Calculated properties

Calculations on a neutral H interstitial in RbLiPdF6 in P312 (27-atom cell) with PBEsol+SOC yield a net magnetic moment of the simulation cell (spin only) of 0.995 μ_B, a largest atomic spin magnetic moment of 0.640 μ_B and a magnitude of the largest atomic orbital magnetic moment of 0.118 μ_B.
Experimentally, bulk AsOYZn (P4/nmm) has a band gap of 1.9 eV (optical). With SOGGA, we obtain for AsOYZn(11-20) surface in R-3m (7.8 Å slab) a calculated minimum direct band gap of 1.207 eV.
With HISS, we obtain for FeSbV in P6_3/mmc (remark: doubtful) a net spin moment of 1.31 μ_B/atom.
Calculations on Ca2O12Pd2SeTe in C2 with EV93 yield an average ε∞ of 4.793 and a static refractive index n(0) averaged over directions of 2.189.
Calculations on a neutral C vacancy in KBC4N4 in I41/a (40-atom cell, from the pure elements) with r2SCAN meta-GGA yield a defect formation enthalpy ΔHf of 2.54 eV.
With HSE06 hybrid DFT, we obtain for neutral zinc on the gallium site in GaNOZn in Pmc2_1 (periodic cell with 32 atoms) a calculated largest spacing between adjacent energy levels near the Fermi level of 1.946 eV, a calculated highest occupied to lowest unoccupied eigenvalue gap of 0.262 eV, a net magnetic moment of the simulation cell (spin only) of 1 μ_B and a largest atomic spin magnetic moment of 0.244 μ_B.
With vdW-DF2, we obtain for MnCuPt8Pd6 in Cmmm (remark: doubtful: it includes the strain energy of another functional's geometry) a formation energy per atom of 0.08 eV atom⁻¹.
Calculations on neutral phosphorus on the aluminum site (site 5 of 5) in Al5InN5P in P3m1 (periodic cell with 48 atoms) with HSE06 hybrid DFT yield an average DOS within approximately ±0.4 eV of the Fermi level of 0.036 states/eV per atom.
With r2SCAN+D3(BJ)-ATM, we obtain for iridium-site osmium in CaIrO4 in P2_1/c (site fraction 1/4) an average DOS within approximately ±0.4 eV of the Fermi level of 0.387 states/eV per atom, a spin polarisation of the electronic states near the Fermi level of 41.94 %, a net magnetic moment of the simulation cell (spin only) of 5.008 μ_B and a largest atomic spin magnetic moment of 0.625 μ_B.
Calculations on platinum-site antimony (site 1 of 2) in Pt3Te8Ti in P-3m1 (site fraction 1/12) with rVV10 yield an average DOS within approximately ±0.4 eV of the Fermi level of 0.535 states/eV per atom.
Calculations on SrPbCa2Zn2S6 in Amm2 with TASK (remark: doubtful) yield a hole effective mass mh* harmonically averaged over directions of 1.452 m_0.
Calculations on cadmium-site silver (site 5 of 7) in Cd7Se6Te in R3m (site fraction 1/21) with r2SCAN+D3(BJ)-ATM (remark: doubtful: it includes the strain energy of another functional's geometry) yield an energy of substitution of 1.97 eV.
With rev-vdW-DF2, we obtain for the neutral copper vacancy in BCaCuN in P4/nmm (32-atom supercell, referenced to the pure elements) (remark: doubtful: it includes the strain energy of another functional's geometry) a defect formation enthalpy ΔHf of 0.91 eV.
Calculations on N5Sc4Ti(110) surface in I4/mmm (6.6 Å slab) with HSEsol yield an average DOS within approximately ±0.2 eV of the Fermi level of 0.123 states/eV per atom.
Calculations on a 2D sheet of C2CaF6O6S2 in R-3 (1L) with r2SCAN+D3(BJ) yield a formation energy per atom of -1.87 eV atom⁻¹.
With SevenNet-l3i5 (machine-learned potential), we obtain for AgBaMg(100) surface in P4/nmm (7.0 Å slab) a surface energy γ of 0.34 J/m^2.
Calculations on neutral iron on the germanium site (site 3 of 3) in FeGe4Pt3Y2 in P-4m2 (periodic cell with 30 atoms) with DFT (PBEsol) (remark: doubtful) yield an average DOS within approximately ±0.4 eV of the Fermi level of 0.590 states/eV per atom, a spin polarisation of the electronic states near the Fermi level of -6.69 %, a net magnetic moment of the simulation cell (spin only) of 4.402 μ_B and a largest atomic spin magnetic moment of 2.404 μ_B.
Calculations on HgSeTeZn(110) surface in Pmn2_1 (7.7 Å slab) with DFT-LDA yield a conduction band minimum below the vacuum level of 4.21 eV.
With HSE06 hybrid DFT, we obtain for WAs2 (tungsten diarsenide) in C2/m an average DOS within approximately ±0.4 eV of the Fermi level of 0.295 states/eV per atom.
Calculations on Cd substituting for Ga in InGaSn2 in P4/mmm (1 in 8) with MS1 (remark: doubtful: it includes the strain energy of another functional's geometry) yield an energy of substitution of 0.45 eV.
Calculations on Ta2NbCN2 in P3m1 with PET-OMat-S (machine-learned potential) yield a lowest q = 0 optical phonon frequency ν_opt (minus sign if imaginary) of 109.4 cm⁻¹.
Calculations on Co4CuNi(11-20) surface in P3m1 (7.4 Å slab) with vdW-DF yield an E_vac − EF of 4.04 eV.
With DFT-LDA, we obtain for In substituting for Si in PtNiSi in P4/nmm (1 in 8) (remark: doubtful: it includes the strain energy of another functional's geometry) an energy of substitution of 1.93 eV.
With HSE06 hybrid DFT, we obtain for Hf2Rh3Zr3 in Immm (remark: doubtful: it includes the strain energy of another functional's geometry) a formation energy per atom of -0.68 eV atom⁻¹.